Calculated properties

TaWCSi in C2/m, +1.2% biaxial strain in the (001) plane; SCAN; calculated band gap: 0.0 eV
Ruddlesden-Popper Ba3Zr2S7 in I4/mmm; HSEsol; calculated band gap: 1.2 eV [experimental value: Ba3Zr2S7 (P42/mnm): band gap = 1.28 eV (single crystal, 295 K, photoluminescence peak)]
KScCd2F8 in Cm, +1.5% uniaxial strain along [010]; rev-vdW-DF2; calculated band gap: 3.5 eV
Si2CN in R-3m; DFT-LDA; calculated band gap: 0.0 eV
O1-NiO2 in P-3m1, -1% biaxial strain in the (0001) plane; PBE0; calculated band gap: 3.1 eV
rock-salt CaO in Fm-3m, at 0.5 GPa; HSE06+D3(BJ); calculated band gap: 5.3 eV [experimental value: CaO (Fm-3m) at ambient pressure: band gap = 6.9 eV (direct, from optical data)]
Cu3TaAs2I2 in Cmm2, -1.5% biaxial strain in the (010) plane; HSE06 hybrid DFT; calculated band gap: 1.0 eV
ordered W0.5Mo0.5Te2, freestanding sheet; HSE06@PBE; calculated band gap: 1.5 eV
Cd3ZnPbSeTe4 in C222, on the lattice of Cd3ZnHgSeTe4; HSE06@PBE; calculated band gap: 0.6 eV
InHF2 in P4/mmm, on the lattice of ScHF2; DFT (PBEsol); calculated band gap: 1.1 eV
zinc-blende ZnS in F-43m, +2% uniaxial strain along [111]; HSE06@PBE; calculated band gap: 3.3 eV [experimental value: unstrained ZnS (cubic, F-43m): band gap = 3.68 eV (298 K)]
NbWTe4, freestanding sheet, +2% biaxial strain in its plane; DFT-LDA; calculated band gap: 0.0 eV